HSE06 gives Mg substituting for Sn in alpha-Sn [Fd-3m] (1 in 32) (remark: doubtful) a DOS within ~0.4 eV of E$_{F}$ of 0.234 states/eV per atom.
PBEsol gives ordered Cd$_{2}$SnSe$_{0.5}$S$_{3.5}$ [Pm, No. 6] a hole effective mass (harmonic mean over directions) of 0.449 m₀ and an enthalpy of mixing ΔH$_{mix}$ from the I$\bar{4}$2m end members Cd$_{2}$SnSe$_{4}$ and Cd$_{2}$SnS$_{4}$ of 1.153 meV/atom.
In experiments on HgS (F-43m), the optical gap is 0.54 eV (film, absorption edge from transmission and reflection). HSE06 predicts that Cl substituting for S in beta-HgS [F-43m] (12.5% Cl) has a theoretical largest energy gap near the Fermi level of 0.276 eV and a theoretical ε(lowest unoccupied) − ε(highest occupied) of 0.000 eV.
r2SCAN gives $\mathrm{Cl_{C}}$ (site 1 of 2) in C$_{3}$N$_{2}$Ti$_{6}$ [C2/m, No. 12] (site fraction 1/9) a DOS within ~0.4 eV of E$_{F}$ of 0.362 states/eV per atom.
HSE06 gives the (010) face of CdLiRbS$_{2}$ [C2/m, No. 12] (4.2 Å slab) an average distance from each atom to its closest neighbor of 2.513 Å, a film thickness measured between the outermost atomic centers of 2.513 Å and a smallest interatomic separation of 2.351 Å.
HSE06 gives the (001) face of N$_{3}$Sc$_{2}$Y [P4/nmm, No. 129] (13.8 Å slab) a theoretical smallest valence-to-conduction band gap at the same k-point of 1.058 eV.
vdW-DF3-opt2 predicts that the (001) face of NaCl-type ruthenium monohydride (11.9 Å slab) (remark: doubtful: it includes the strain energy of another functional's geometry) has a γ$_{surf}$ of 2.0 J/m2.
r2SCAN+D3(BJ)+SOC gives ordered Ga$_{0.75}$Al$_{0.25}$P$_{0.5}$Sb$_{0.5}$ [Pm, No. 6] a theoretical largest energy gap near the Fermi level of 0.225 eV and a theoretical ε(lowest unoccupied) − ε(highest occupied) of 0.225 eV.
PBEsol predicts that $\mathrm{Hf_{Sc}}$ in Al$_{2}$Cu$_{4}$ScTi [Fddd, No. 70] (site fraction 1/4) has a DOS within ~0.4 eV of E$_{F}$ of 0.339 states/eV per atom.
HSE06 predicts that the (100) face of Cu$_{2}$Ni$_{5}$Ti [I4/mmm, No. 139] (9.0 Å slab) has a DOS within ~0.2 eV of E$_{F}$ of 0.315 states/eV per atom.
Experiment gives AgF (Fm-3m) a volume of 14.89 Å³/atom (diffraction). PBEsol gives AgF [P63/mmc] a V/N of 14 Å³ per atom.
r2SCAN predicts that BaVAsO6 [P312] has a unit cell dimension a of 4.983 Å and a lattice parameter c of 5.750 Å.